Benchmark for PtC2O4N3H8Cl2 (P-1)

### Volume
| source | value | notes |
|---|---|---|
| r²SCAN+rVV10 | 11.13 Å³/atom | calculated |
| experiment | 10.68 Å³/atom | 293 K, diffraction |